Simulation summary

Formula; Symmetry; System; Theory; Remark; Computed smallest direct gap [eV]; observed
rock-salt lead(II) sulfide; Fm-3m, #225; (001) slab, 11.7 Å thick film; HSE06@PBE; -; 1.544; bulk PbS (rocksalt, Fm-3m): smallest direct gap = 0.41 eV (300 K)
zinc germanium nitride; R3m, #160; (11-20) slab, 8.1 Å thick film; r2SCANh; -; 1.180; bulk ZnGeN2 (orthorhombic, Pna21): band gap = 3.3 eV (direct)
aluminum indium nitride (AlInN2); R-3m, #166; -; HSE06; -; 3.760; Al0.5In0.5N (alloy, wurtzite, P63mc): optical gap = 2.56 eV (film, sputtered on sapphire, degenerate n-type 10^20-10^21 cm-3, Burstein-Moss shifted)
zirconium platinum germanide (ZrPtGe); F-43m, #216; (110) slab, 8.7 Å thick film; WC; doubtful: the gap is so narrow that the bands may be crossed or inverted; 0.128; -
1T-tin diselenide; P-3m1, #164; 2D sheet, number of layers: 3; PBEsol+D3(BJ)+SOC; -; 0.887; bulk SnSe2 (CdI2 type, P-3m1): smallest direct gap = 1.97 eV (single crystal, 77 K, allowed direct transitions, optical absorption edge)
Sb2STe2; R3m; sheet, 2 layers; PBE+D3(BJ); -; 0.350; -
In2 S1 Se1; Cm, #8; -; HSE06@PBE; -; 1.161; -
aluminum indium nitride (AlIn5N6); P31m, #157; (10-10) slab, 15.8 Å thick film; LDA; -; 0.455; -
4H-ZnS; P63mc; (10-10) surface, 6.7 Å film; HSEsol; -; 3.211; bulk ZnS (4H, P63mc): band gap = 3.85 eV
magnesium metavanadate; C2/m, #12; -; GGA-PBEsol; -; 2.675; -
zinc-blende titanium carbide; -; -; GGA-PBE; -; 0.410; -
Al3 As2 In2 P3; R3m, #160; (11-20) slab, 8.1 Å thick film; GGA-PBEsol; -; 1.533; -
Ge1 Sb2 Se2 Te2; R3m, #160; 2D sheet, number of layers: 2; HSE06; doubtful: the gap is so narrow that the bands may be crossed or inverted; 0.204; -
Janus PtSSe; P3m1, #156; 2D sheet, 1-layer-thick film; rev-vdW-DF2; -; 1.627; -
4H-tin disulfide; -; 2D sheet, number of layers: 3; PBE0@PBE; -; 3.080; bulk SnS2 (P-3m1): smallest direct gap = 2.88 eV (optical measurement)
GeSi3; C2/m; (100) surface, 12.7 Å film, hydrogen-capped; HSE06@PBE; -; 1.613; -